Calculated properties

- In2Na2SiS6 (Cc, no. 9), r2SCAN-optimized structure: DD-r2SCANH with spin-orbit coupling calculated band gap 4.36 eV [observed: band gap 3.27 eV (monoclinic)]
- C15 Laves phase Ir2Ce: revPBE+D3 lattice constant a 7.518 Å [observed: a = 7.571 Å (C15 Cu2Mg type)]
- α-MoMnO4: DFT-r2SCAN energy of formation -2.15 eV per atom [observed: formation enthalpy -1192 kJ/mol (298 K)]
- scheelite LuLiF4: r2SCAN+rVV10 volume 11.3 Å³ per atom
- CsCl-type IrLu: r2SCAN+rVV10 energy of formation -1.01 eV per atom [observed: formation enthalpy -0.886 eV/atom (298 K, high temperature calorimetry)]
- PbBrF (P4/nmm, no. 129): r2SCANh isotropic shear modulus 17.5 GPa, isotropic Young's modulus 45.7 GPa, isotropic Poisson's ratio 0.304, elastic constant C11 79.0 GPa, elastic constant C12 39.4 GPa, elastic constant C13 32.4 GPa
- Ag2PdO2 (Immm), on the r2SCAN structure: r2SCAN0 calculated least direct gap 3.25 eV
- CdEuGeSe4 (Ama2, no. 40): BEEF-vdW spin moment of Eu 6.88 μB
- B1 YbTe: PBE0 calculated band gap 2.04 eV [observed: band gap 1.75 eV (upper end of a quoted experimental range)]
- SnMn3 (P6_3/mmc, no. 194): rev-vdW-DF2 lattice constant a 5.449 Å, lattice constant c 4.335 Å [observed: a = 5.676, c = 4.531 Å (Powder XRD of crushed crystals)]
- stibnite Sb2S3 (Pnma, no. 62): r2SCAN-L (remark: without LO-TO splitting) top optical phonon 340 cm⁻¹
- alpha-KHF2 (I4/mcm): PBE0 (remark: without LO-TO splitting) top optical phonon 1368 cm⁻¹ [observed: highest zone-centre phonon 1450 cm⁻¹ (infrared absorption between 90 and 293 K)]
- AlB2-type CrB2 (P6/mmm, no. 191): RPBE volume 7.9 Å³ per atom [observed: volume 7.82 Å³/atom (diffraction)]
- Mn2BaP2 (I4/mmm, no. 139): DFT-r2SCAN lattice constant a 4.038 Å, lattice constant c 13.079 Å [observed: a = 4.037, c = 13.061 Å]
- orthorhombic YF3 (Pnma, no. 62): DFT-PBE volume 12.9 Å³ per atom [observed: volume 11.96 Å³/atom (diffraction)]
- rock-salt TiC (Fm-3m, no. 225): DFT-r2SCAN volume 10.2 Å³ per atom [observed: volume 10.13 Å³/atom (diffraction)]